Computed values

Calculations on theta-CuGa2 (P4/mmm) (-2.25% biaxial strain in the (001) plane, other dimensions held) with DFT (PBEsol) yield a calculated band gap of 0.00 eV.

With AM05, we obtain for ordered Ta0.5Nb0.5N (Pmm2) an electronic density of states near the Fermi level (within about 0.2 eV) of 0.067 states/eV per atom.

With MACE-MPA-0 (machine-learned potential), we obtain for TiTaRu2 (P4/mmm) a stiffness matrix element C44 of 66.97 GPa, a Poisson's ratio (Voigt–Reuss–Hill average) of 0.380, a polycrystalline longitudinal elastic wave velocity v_l of 5.070 km s⁻¹, a transverse wave speed c_T in a polycrystalline solid of 2.233 km s⁻¹ and a Debye temperature (elastic) of 303.3 K.

Calculations on MoCu3 (P-6m2) with r2SCAN meta-GGA yield a calculated band gap of 0.00 eV.

With PBE+D3(BJ), we obtain for W3HfSe5Te3 (Pm) an electronic density of states near the Fermi level (within about 0.4 eV) of 0.362 states/eV per atom.

Calculations on 3C-SiC (F-43m) (+1% biaxial strain in the (111) plane) with Tersoff (force field) (remark: without LO-TO splitting) yield a highest phonon wavenumber at q = 0 (without LO–TO splitting) of 981 cm^-1. When unstrained SiC (3C (zinc blende), F-43m) is measured, the highest zone-centre phonon is 797.5 cm⁻¹ (292 K, FTIR reflectance).

Calculations on SrMg2Bi2 (P-3m1) (-1.2% uniaxial strain along [11-20]) with DFT-LDA yield an E_strained − E_unstrained of 0.886 meV/atom and an applied uniaxial stress (σ > 0 for tension) of -0.778 GPa.

Calculations on ordered In0.5Al0.5P (R3m) (on the lattice of GaAlP2) with PBE+D3 yield a m_e* of 0.33 m_e.

With HSE06@PBE, we obtain for In2TeSe (P3m1) a calculated minimum direct band gap of 0.584 eV.

Calculations on BaSrTi2S6 (P-6m2) with DFT (PBE) yield a unit-cell parameter a of 6.708 Å, a unit-cell edge length c of 5.816 Å, a volumetric mass density of 3.759 g cm⁻³ and a mean nearest-neighbour distance of 2.615 Å.

Calculations on Mg2ZrTiO6 (I4mm) with r2SCAN meta-GGA yield a volumetric mass density of 3.499 g cm⁻³, a mean nearest-neighbour distance of 1.919 Å, a unit-cell parameter a of 5.350 Å, a unit-cell edge length c of 9.410 Å and an average nearest-neighbor distance at the 8-coordinate Mg site of 2.523 Å.

Calculations on SnSi2O6 (C2) with DFT (PBE) yield a minimum first-shell coordination distance d_min of O of 1.638 Å and a d_max from O to its first coordination shell of 1.652 Å.

Calculations on K2BiNbO6 (Fm-3m) with DFT (PBE) (remark: doubtful) yield a directionally averaged hole effective mass (harmonic mean) of 1.491 m_e.

Calculations on smithsonite (zinc carbonate) (R-3c) with PET-MAD-S 1.6 (machine-learned potential) yield a volume per atom of 9.3 A^3/atom. When ZnCO3 (R-3c) is measured, the volume is 9.39 Å³/atom (diffraction).

Calculations on tellurium trioxide (R-3c) (-4.5% biaxial strain in the (0001) plane) with DFT (PBE) yield a calculated band gap of 1.26 eV. Measurements on unstrained TeO3 (R-3c) find a band gap of 3.1 eV (reanalysis of a published diffuse reflectance spectrum).

With PBE0@PBE, we obtain for Zn2SeTe (R3m) a calculated band gap of 2.15 eV. When ZnSe0.5Te0.5 (alloy, F-43m) is measured, the band gap is 2.3 eV.

Calculations on yttrium niobate (P-4m2) with revPBE yield a directionally averaged hole effective mass (harmonic mean) of 1.344 m_e.

Calculations on In3Al3P5As (Pmm2) with HSE06@PBE yield a calculated minimum direct band gap of 1.925 eV.

With DFT-LDA, we obtain for PbSnSbH (Amm2) (remark: without LO-TO splitting) a highest phonon wavenumber at q = 0 (without LO–TO splitting) of 443 cm^-1.

Calculations on TaCu (Pm-3m) (started as CsCl type) with ADP (force field) yield a relative energy E_rel vs. the CuPt-type polymorph of -147.4 meV/atom.

Calculations on YCrGe2 (Cmcm) with DFT (PBEsol) yield a volume per atom of 19.2 A^3/atom.

With PBE+D3(BJ), we obtain for ordered TiSe1.25Te0.75 (Pm) (on the lattice of Mo4Se5Te3) an electronic density of states near the Fermi level (within about 0.4 eV) of 0.672 states/eV per atom.

Calculations on aluminum antimonide (F-43m) (-1% uniaxial strain along [111]) with DFT (PBEsol) yield a volume per atom of 29.2 A^3/atom. Measurements on unstrained AlSb (F-43m) find a volume of 28.86 Å³/atom (diffraction).

With r2SCAN+rVV10, we obtain for Cd2Ti2P3Cl3 (C2/m) a calculated band gap of 0.44 eV.

Calculations on Ge2BiSbTe5 (Cm) (+3% biaxial strain in the (010) plane, other dimensions held) with DFT (PBE) yield a mean nearest-neighbour distance of 2.841 Å, a minimum first-shell coordination distance d_min of Te of 2.716 Å and a d_max from Te to its first coordination shell of 3.695 Å.

Calculations on a two-dimensional structure of ordered Mg0.5Cd0.5Cl2 with DFT (PBE) (remark: without LO-TO splitting) yield a highest phonon wavenumber at q = 0 (without LO–TO splitting) of 315 cm^-1.

With DFT (PBE), we obtain for SnSiC2 (P63mc) (+3% shear strain between [1-100] and [0001]) (remark: doubtful) a m_e* of 0.32 m_e.

With DFT-LDA, we obtain for Ni4N (P-43m) (+2% biaxial strain in the (001) plane) an electronic density of states near the Fermi level (within about 0.2 eV) of 0.853 states/eV per atom, an E_strained − E_unstrained of 0.369 meV/atom and an average of the two in-plane principal stresses (tension taken as positive) of 0.336 GPa.

With r2SCAN+rVV10, we obtain for ZrTi3Si3Ge (Pm) (-2.4% biaxial strain in the (001) plane) an electronic density of states near the Fermi level (within about 0.2 eV) of 0.289 states/eV per atom.

With PW91, we obtain for ZrTaC2 (R-3m) (+2.4% uniaxial strain along [0001], other dimensions held) an electronic density of states near the Fermi level (within about 0.2 eV) of 0.290 states/eV per atom and a mean carrier speed at the Fermi energy of 7.172 10⁵ m/s.

With rev-vdW-DF2, we obtain for NiCl2 (Fm-3m) (at 3 GPa) a volume per atom of 17.6 A^3/atom. Experimentally, NiCl2 (R-3m) at ambient pressure has a volume of 20.31 Å³/atom (diffraction).

Calculations on h-boron nitride (P63/mmc) (+3% uniaxial strain along [0001]) with DFT-LDA yield a volume per atom of 9.0 A^3/atom. As measured, unstrained BN (P63/mmc) has a volume of 9.04 Å³/atom (diffraction).